According to PBE, Cs2HgO2 (space group I4/mmm) has a formation energy of -1.0 eV/atom.
At the PET-OMAD-S (machine-learned potential) level, NbMo2 (space group I4/mmm) shows a formation energy of -0.1 eV/atom.
At the AM05 level, CaGa2 (space group R-3m) shows a formation energy of -0.2 eV/atom. Measurements on CaGa2 (P63/mmc) find a formation enthalpy of -116 kJ/mol (give or take 0.05, at 298 K, by liquid-gallium solution calorimetry).
According to PET-OMAD-S (machine-learned potential), BInN2 (space group I-42d) has a formation energy of -0.4 eV/atom.
At the PBEsol level, WMoC2 (space group Imm2) shows a formation energy of -0.2 eV/atom.
At the PBE level, CsCl (space group F-43m) shows a formation energy of -1.9 eV/atom. When CsCl (Pm-3m) is measured, the formation enthalpy is -438 kJ/mol (298 K).
At the PBEsol level, HfTaCN (space group P4/mmm) shows a formation energy of -1.3 eV/atom.
According to PET-OMat-S (machine-learned potential), HfZrN2 (space group R3m) has a formation energy of -1.5 eV/atom.
According to PW91, HfTiN2 (space group P4/nmm) (remark: doubtful: it includes the strain energy of another functional's geometry) has a formation energy of -1.8 eV/atom.
According to SevenNet-l3i5 (machine-learned potential), NiWMoAl (space group F-43m) has a formation energy of 0.0 eV/atom.
According to optB88-vdW, MgGeN2 (space group R3m) has a formation energy of -0.5 eV/atom.
According to TPSS, TiAgIn2 (space group P3m1) (remark: doubtful: it includes the strain energy of another functional's geometry) has a formation energy of 0.1 eV/atom.
At the PBE level, Ti3NbN4 (space group P4/mmm) (remark: doubtful: it includes the strain energy of another functional's geometry) shows a formation energy of -1.5 eV/atom.
According to r2SCAN, CaCrO4 (space group I41/amd) (remark: doubtful: it includes the strain energy of another functional's geometry) has a formation energy of -2.5 eV/atom. In the lab, CaCrO4 (I41/amd) shows a formation enthalpy of -1379 kJ/mol (tetragonal).
At the PET-OMat-S (machine-learned potential) level, LiBeSb (space group P4/nmm) shows a formation energy of -0.2 eV/atom.
At the PBE level, NbRhCoAl (space group P4mm) shows a formation energy of -0.5 eV/atom.